Simulation summary

| formula | symmetry | case | method | remark | result | measured |
|---|---|---|---|---|---|---|
| KSiN5O2 | No. 14 | - | MACE-MPA-0 (machine-learned potential) | without LO-TO splitting | highest Γ-point phonon frequency 1412 1/cm | - |
| SnAg2SrS3Se | No. 4 | - | r²SCAN | - | E_onset (α = 10 μm⁻¹) 2.386 eV; optical reflectivity at a wavelength of 589 nm 26.33 %; index of refraction at 589 nm 3.097; optical constant k at λ = 589 nm 0.173; index of refraction at 193 nm 2.071; optical constant k at λ = 193 nm 1.781 | - |
| Fe5B2Pb | No. 140 | - | MS-B86bl | - | density of states N(E) averaged over approximately EF ± 0.4 eV 0.693 states/eV per atom; spin polarisation of the electronic states near the Fermi level -33.56 %; maximum local spin moment 2.216 Bohr magnetons | - |
| TiNi austenite | - | under 16 GPa | r²SCAN | - | V/N 12.3 Å³/atom | TiNi (P21/m) at ambient pressure: volume = 13.68 Å³/atom (diffraction) |
| ZnAg2SiS4 | No. 7 | under 6 GPa | r2SCANh | - | calculated min. direct gap 3.271 eV | ZnAg2SiS4 (Pc) at ambient pressure: optical gap = 3.28 eV |
| NaCuZrO3 | Cmcm | - | SevenNet-0 (machine-learned potential) | without LO-TO splitting | highest Γ-point phonon frequency 703 1/cm | - |
| Nb2NaKO6 | No. 25 | - | GGA-PBEsol | - | V/N 12.6 Å³/atom | - |
| half-Heusler SnPtMn | - | - | GGA-PBEsol | - | density of states N(E) averaged over approximately EF ± 0.2 eV 0.635 states/eV per atom; average Fermi velocity 5.051 10⁵ m/s; spin polarisation of the electronic states near the Fermi level -20.78 %; modulus of rigidity (Hill average) 29.66 GPa; isotropic Young's modulus in the Voigt–Reuss–Hill (VRH) scheme 82.33 GPa; elastic tensor component C11 153.4 GPa | - |
| In2SeS | No. 187 | (0001) plane strained biaxially by -1% | B3LYP | - | calculated Eg 1.80 eV | - |
| L12 PtFe3 | - | (111) plane strained biaxially by +1% | HSE | - | calculated Eg 0.00 eV | - |
| SnCuAg2Se4 | No. 82 | - | SevenNet-l3i5 (machine-learned potential) | - | elastic tensor component C44 16.29 GPa; Voigt-Reuss-Hill Poisson ratio ν_VRH 0.392; longitudinal acoustic velocity (polycrystalline average) 3.417 km s⁻¹; polycrystalline shear wave velocity 1.441 km s⁻¹; Debye temperature from elastic constants 162.7 K | - |
| C10H8Cl2CuI2N2 | No. 2 | +1.5% axial strain in the [100] direction | r2SCAN-L | - | maximum local spin moment 0.539 Bohr magnetons | - |
| TlBa2SbO6 | No. 148 | - | GGA-PBEsol | - | mass density 7.798 g/cm3; mean NN distance 2.164 Å; a 5.977 Å; c 14.39 Å; ⟨d⟩ from the Sb site to its 6 NNs 2.002 Å | - |
| MoPSb | Cmc21 | - | r²SCAN | - | density of states N(E) averaged over approximately EF ± 0.2 eV 0.191 states/eV per atom | - |
| Al6CuAgIr2 | No. 156 | - | MACE-MPA-0 (machine-learned potential) | - | V/N 16.0 Å³/atom | - |
| Ga2BN3 | No. 44 | - | r²SCAN | - | V/N 9.4 Å³/atom | - |